Computed values

HSE06@PBE run on In2O3 in Pbcn, +1.2% shear strain between [001] and [010] finished: theoretical E_gap = 2.40 eV [lab value: unstrained In2O3 (Ia-3): band gap = 2.93 eV (single crystal, photoelectron spectroscopy)]
MN15 run on C12H10N2Te2 in P1 finished: theoretical E_gap = 4.06 eV